First-principles data

Task: estimate the WC result for trigonal La2YLuO6 [P3m1, No. 156] (remark: doubtful: it includes the strain energy of another functional's geometry).
Answer: formation energy -3.47 eV per atom

Task: estimate the PBE+U result for monoclinic EuTiB3 [P21/m, No. 11].
Answer: volume 12.3 Å³ per atom

Task: estimate the r²SCAN+D3(BJ) result for monoclinic HfZr2TiSe8 [P2/m, No. 10] ((100) plane strained biaxially by -0.5%).
Answer: energy relative to the unstrained cell 0.633 meV/atom and mean in-plane stress, positive in tension -0.731 GPa

Task: estimate the DFT-r2SCAN result for tetragonal Hf2SnSiO8 [I-4m2, No. 119] ((100) plane strained biaxially by +3%).
Answer: lowest optical phonon at the zone centre (negative if imaginary) -39.95 cm⁻¹, mean electronic relative permittivity 4.039 and long-wavelength refractive index (mean over directions) 2.010

Q: What does DFT-PBE give for cubic Ba2ZrTiO6 [Fm-3m, No. 225]?
A: The electron effective mass is 0.64 electron masses.

Task: estimate the PET-OMAD-S (machine-learned potential) result for rhombohedral Li6TeO6 [R-3, No. 148] ((0001) plane strained biaxially by +2.4%).
Answer: energy relative to the unstrained cell 4.499 meV/atom and mean in-plane stress, positive in tension 2.877 GPa

Q: What does DFT (LDA) give for monoclinic YScGa2N4 [Cm, No. 8]?
A: The electron effective mass is 0.39 electron masses.

Q: What does DFT-PBE give for monoclinic Ru2PtNiGe4 [Pm, No. 6]?
A: The volume is 15.1 Å³ per atom.

Task: estimate the DFT-r2SCAN result for LiBaAs [P-6m2] (+1.2% biaxial strain in the (0001) plane).
Answer: energy relative to the unstrained cell 1.923 meV/atom and mean in-plane stress, positive in tension 1.105 GPa

Q: What does rev-vdW-DF2 give for monoclinic CrVTe4 [P2/m, No. 10] (+5.4% [010]/[001] shear strain)?
A: The density of states within about 0.2 eV of the Fermi level is 0.722 states/eV per atom, the spin polarisation near the Fermi level is 66.95 %, the largest spin moment on one atom is 2.671 μB, the energy relative to the unstrained cell is 5.609 meV/atom and the shear stress is 1.264 GPa.

Experiment gives TaP (I41md) a highest zone-centre phonon of 411 cm⁻¹ (single crystal, Raman at room temperature).
Q: What does MS2 give for cubic TaP [Fm-3m, No. 225] (remark: without LO-TO splitting)?
A: The highest zone-center phonon is 274 cm⁻¹.

Q: What does LAK give for a 2D sheet of BN?
A: The mean in-plane Young's modulus of the sheet is 293.5 N/m.

Task: estimate the MACE-MPA-0 (machine-learned potential) result for trigonal CdZnSSe [P3m1, No. 156].
Answer: formation energy -0.66 eV per atom

Q: What does DFT-PBE give for rhombohedral InGaO3 [R-3, No. 148] (uniaxial [1-100] strain of -2.4%, laterally clamped)?
A: The electron effective mass is 0.19 electron masses.

Task: estimate the PET-OMat-S (machine-learned potential) result for cubic Co3GaN [Pm-3m, No. 221].
Answer: volume 10.5 Å³ per atom

Q: What does MACE-MPA-0+D3(BJ) (machine-learned potential) give for rhombohedral Mg2TiGeO6 [R3, No. 146]?
A: The volume is 10.1 Å³ per atom.

Q: What does DFT-r2SCAN give for monoclinic HfRu2NiSi4 [Pm, No. 6] (-0.5% strain applied along the [001] axis)?
A: The lattice constant a is 6.054 Å, the lattice constant b is 3.077 Å, the lattice constant c is 6.157 Å, the density is 7.989 g/cm³, the mean distance to the nearest neighbour is 2.358 Å and the shortest distance from Ru to its first shell of neighbours is 2.438 Å.

Task: estimate the PBE+D2 result for trigonal Ge2VSbTe5 [P3m1, No. 156] (remark: doubtful: it includes the strain energy of another functional's geometry).
Answer: formation energy -0.11 eV per atom

Q: What does DFT-r2SCAN give for Pb2ZnTe3 [I4/mmm] (at 0.5 GPa)?
A: The volume is 31.3 Å³ per atom.

Task: estimate the MACE-MPA-0 (machine-learned potential) result for Ca2AgO6I [Fm-3m].
Answer: lowest optical phonon at the zone centre (negative if imaginary) -230.4 cm⁻¹

Experimentally, ZrAl3 (I4/mmm) has a volume of 17.34 Å³/atom (diffraction).
Q: What does TPSS give for D023 ZrAl3 [I4/mmm]?
A: The volume is 17.2 Å³ per atom.

Q: What does PET-OMat-S (machine-learned potential) give for Ga2NP [P3m1] (on the lattice of Al2NP)?
A: The lowest optical phonon at the zone centre (negative if imaginary) is 85.87 cm⁻¹.

Task: estimate the DFT-r2SCAN result for C49 ZrSi2 ((001) plane strained biaxially by -0.5%).
Answer: density of states within about 0.2 eV of the Fermi level 0.190 states/eV per atom

In the lab, Mg (P63/mmc) shows a volume of 23.24 Å³/atom (diffraction).
Task: estimate the PET-OMat-S (machine-learned potential) result for monoclinic Mg [C2/m, No. 12].
Answer: volume 22.7 Å³ per atom

Task: estimate the PET-OMAD-S (machine-learned potential) result for Pt3PdGe2Si2 [Pm] (-0.8% uniaxial strain along [100]).
Answer: volume 15.4 Å³ per atom

When Sr2InTaO6 (P21/c) is measured, the band gap is 3.84 eV (powder, diffuse reflectance).
Task: estimate the DFT-PBEsol result for Sr2InTaO6 [Fm-3m].
Answer: calculated smallest direct gap 4.296 eV

Q: What does DFT-r2SCAN give for tetragonal Pb2NbZrO6 [P4/mmm, No. 123]?
A: The density of states within about 0.2 eV of the Fermi level is 0.367 states/eV per atom.

Q: What does DFT (LDA) give for ScGa2AlO6 [Cm] (+1.5% biaxial strain in the (001) plane)?
A: The energy relative to the unstrained cell is 4.779 meV/atom and the mean in-plane stress, positive in tension is 4.897 GPa.

Task: estimate the WC result for tetragonal In2PN [P-4m2, No. 115].
Answer: lowest optical phonon at the zone centre (negative if imaginary) 80.08 cm⁻¹

As measured, unstrained Cr2O3 (corundum, R-3c) has c = 13.599 Å (298 K) and a density of 5.21 g/cm³.
Q: What does DFT-r2SCAN give for eskolaite (Cr2O3) ((10-10) plane strained biaxially by +1%)?
A: The lattice constant c is 13.80 Å, the density is 5.158 g/cm³, the mean distance to the nearest neighbour is 1.970 Å, the shortest distance from O to its first shell of neighbours is 1.970 Å, the longest distance from O to its first shell of neighbours is 2.028 Å and the strain normal to the (10-10) plane is -0.918 %.

Task: estimate the DFT-PBEsol result for hexagonal Ti12Zn2TlSn [P-6m2, No. 187].
Answer: formation energy -0.14 eV per atom

As measured, Mn0.5Cr0.5O2 (alloy, orthorhombically distorted rutile, CaCl2 type, Pnnm) has a saturation moment per atom of 0.107 μB.
Q: What does DFT-PBE give for orthorhombic CrMnO4 [Cmmm, No. 65]?
A: The magnetic moment is 0.16 μB per atom.